Computed values

Ba2Ag2S2Se in C2/m, biaxially strained by -1.5% in the (001) plane
functional: N12
volume: 27.4 Å³ per atom

SrH4O2BrCl in Cm
functional: MS1
volume: 19.1 Å³ per atom

Ca2Zn3 in P-3m1
functional: PBEsol+D3(BJ)
volume: 23.3 Å³ per atom

Rb3ScAl2Sb3H3 in R3
functional: PBEsol
volume: 27.5 Å³ per atom

B2 CoGa, biaxially strained by +1% in the (111) plane
functional: PBEsol
volume: 11.6 Å³ per atom
measured: unstrained CoGa (Pm-3m): volume 11.92 Å³/atom (diffraction)

Ra3Sr3Se2O4 in P-1
functional: PBEsol
volume: 26.5 Å³ per atom

ZnSc2SeS3 in Cm
functional: SevenNet-0 (machine-learned potential)
volume: 26.7 Å³ per atom

tellurium disulfide in R-3m, uniaxially strained by +1.2% along [11-20]
functional: rev-vdW-DF2
volume: 25.0 Å³ per atom

delafossite PdCoO2 in R-3m
functional: HSE12s
volume: 10.0 Å³ per atom

CaFeOTe in P21/m
functional: PBEsol
volume: 19.3 Å³ per atom

BaLaF5 in C2/c
functional: r2SCAN
volume: 16.5 Å³ per atom

palmierite-type strontium orthovanadate, biaxially strained by -3.6% in the (0001) plane
functional: r2SCAN
volume: 13.4 Å³ per atom
measured: unstrained Sr3V2O8 (R-3m): volume 14.10 Å³/atom (diffraction)

Ca2Rh3In in R-3m
functional: MS-B86bl
volume: 19.4 Å³ per atom

NbV2Mo in C2
functional: PBEsol
volume: 14.7 Å³ per atom

ZnSc2Au in Fm-3m
functional: LDA
volume: 17.8 Å³ per atom

AlSnGe2C3N in Pm
functional: LDA
volume: 12.4 Å³ per atom